formula, symmetry, case, measured, theory, remark, calculated smallest direct gap [eV]
Br3Cs2I3Zr, "R3m, #160", +3% isotropic strain within the (0001) plane, -, r²SCAN, -, 2.472
KO6ScTi2, "P4/mmm, #123", -, -, HSE06, -, 3.376
BaSrHfSnO6, Pmmm, -0.8% uniaxial strain along [010], -, HSE06@PBE, -, 5.438
Rb4HgP2, R-3m, -, -, PBE0@PBE, -, 2.276
alpha-beryllium sulfate, -, -, -, GW (G0W0 from PBE), -, 10.52
Al2LuO6Y, "P-3m1, #164", -, -, HSE06@PBE, -, 5.687
CdMgO4Zn2, "Amm2, #38", -, -, PBE+D3(BJ), -, 0.758
Mg4Se3Te, "P-43m, #215", -, -, PBEsol, -, 2.016
HfO6Pb2Zr, "P4/mmm, #123", -, -, HSE06, -, 3.508
monoclinic aluminum niobate, -, +3% isotropic strain within the (100) plane, -, HSE06@PBE, -, 5.576
CaHCl (calcium hydride chloride), "P4/nmm, #129", in the SrHCl lattice, -, HSE06@PBE, -, 5.153
HfSe2 (hafnium diselenide), "Pa-3, #205", -, "HfSe2 (1T, P-3m1): smallest direct gap = 2.02 eV (reflectivity)", HSE06, "doubtful: the step to a band edge, which was taken from another method's bands, may not hold here", 0.817
AsGa3P2, "Imm2, #44", under uniaxial strain of +2.4% in the [001] direction, -, GW (G0W0 from PBE), -, 1.728
BaSe3 (barium triselenide), "P-421m, #113", under uniaxial strain of -1.5% in the [100] direction, "unstrained BaSe3 (P-421m): smallest direct gap = 1.7 eV (powder, optical absorption edge)", HSE06, -, 1.780
zinc blende GeSi, -, -, -, r²SCAN, -, 2.135
BiF10P, "P-1, #2", -, -, PBE+D3(BJ), -, 1.782